DFT results

| Formula | Space group | Case | experiment | Method | Remark | Result |
|---|---|---|---|---|---|---|
| Na₂CoO₂F | P3̄m1 | - | - | r2SCAN | - | maximum site-projected spin moment 0.000 μ_B |
| PbTiO₃ (lead titanium oxide) | Amm2 | +2% (001) biaxial strain | unstrained PbTiO3 (tetragonal perovskite, P4mm): density 7.97 g/cm³ | PBE | - | unit-cell edge length a 3.986 Å; b-axis lattice constant 5.805 Å; c 5.776 Å; ρ 7.530 g/cc; ⟨dNN⟩ 1.987 Å; min. Ti–1NN distance 1.833 Å |
| FeNiB₂ (iron nickel boride) | Imma | +1.5% (001) biaxial strain | - | PBEsol | - | unit-cell edge length a 2.949 Å; b-axis lattice constant 2.987 Å; c 14.36 Å; ρ 7.152 g/cc; ⟨dNN⟩ 1.929 Å; min. B–1NN distance 1.792 Å |
| Na₂AgI₃ (sodium silver iodide) | P3̄m1 | - | - | LDA | - | calculated minimum vertical band gap 2.352 eV |
| Nb₆CN₂ | P3̄m1 | -3% (0001) biaxial strain | - | r2SCAN | doubtful: the average over energy may be far from the value at the Fermi level itself, and can even change the other way | DOS within ~0.2 eV of EF 0.435 states/eV per atom |
| GeTi₃O₈ | R3m | +1.2% (0001) biaxial strain | - | LDA | - | E(ε) − E(0) 2.407 meV atom⁻¹; mean biaxial stress (tension positive) 1.432 GPa |
| intermetallic TaFe₄Ni₅Al₂ | P4/mmm | - | - | PBE | - | magnetic moment 0.69 μ_B/atom |
| intermetallic Co₄FePt₃ | I4/mmm | - | - | EAM (force field) | - | C44 93.17 GPa |
| intermetallic Cs₃Sr | Pm3̄m | lattice parameters set to Rb₃Sr values | - | MACE-MPA-0 (machine-learned potential) | - | K0 3 GPa |
| hexagonal BaTiO₃ | - | - | BaTiO3 (P4mm): highest zone-centre phonon 515 cm⁻¹ (single crystal, Raman) | PBE | without LO-TO splitting | top zone-centre optical mode 741 1/cm |
| TaPt₃S₆Te₂ | P6̄m2 | - | - | PBE+D3(BJ) | - | DOS within ~0.4 eV of EF 0.608 states/eV per atom |
| Cu5In | P-6m2 | - | - | MACE-MPA-0 (machine-learned potential) | - | atomic volume 14.3 Å^3/atom |